DFT results

antiperovskite BiCa₃N
functional: G0W0 from r2SCAN
theoretical G0W0 band gap: 1.39 eV

Al5O6(BO3) (Cmc21)
functional: G0W0 from r2SCAN
theoretical G0W0 band gap: 8.35 eV

orthorhombic InLaO₃
functional: G0W0 from r2SCAN
theoretical G0W0 band gap: 4.77 eV

AlCdSbTe (R3m)
functional: G0W0 from r2SCAN
theoretical G0W0 band gap: 2.02 eV

In₂SeTe₂ (Cc)
functional: G0W0 from r2SCAN
theoretical G0W0 band gap: 1.91 eV

Ga2GeTe (I-42d)
functional: G0W0 from r2SCAN
theoretical G0W0 band gap: 1.18 eV

high-temperature hexagonal Al₂BaO₄
functional: G0W0 from r2SCAN
theoretical G0W0 band gap: 6.76 eV
measured: Al2BaO4 (P63): optical gap 6.5 eV (roughly, at 10 K, by ultraviolet excitation spectroscopy, on a powder)

LaO₄Ta (P2/c)
functional: G0W0 from r2SCAN
theoretical G0W0 band gap: 6.16 eV

Ca₄O₅Sr (C2/m), atoms: as cut
functional: G0W0 from r2SCAN
theoretical G0W0 band gap: 6.28 eV

GeLi₂Te₄Tl₂ (Ibam)
functional: G0W0 from r2SCAN
theoretical G0W0 band gap: 1.22 eV

BrC₂LaO₆ (C2/c)
functional: G0W0 from r2SCAN
theoretical G0W0 band gap: 6.29 eV

tetragonal LaVO4 (I41/amd)
functional: G0W0 from r2SCAN
theoretical G0W0 band gap: 5.22 eV
measured: LaVO4 (monoclinic monazite, P21/c): band gap 3.5 eV (powder)

NdRbTe₄ (P4/nbm)
functional: G0W0 from r2SCAN
remark: 4f levels left out
theoretical G0W0 band gap: 1.14 eV

Ag₂HgI₂ (R-3m), atoms: as cut
functional: G0W0 from r2SCAN
theoretical G0W0 band gap: 2.39 eV

Mg2ZnTe3 (Cc)
functional: G0W0 from r2SCAN
theoretical G0W0 band gap: 3.51 eV

CClCs₃O₃ (R-3c)
functional: G0W0 from r2SCAN
theoretical G0W0 band gap: 6.41 eV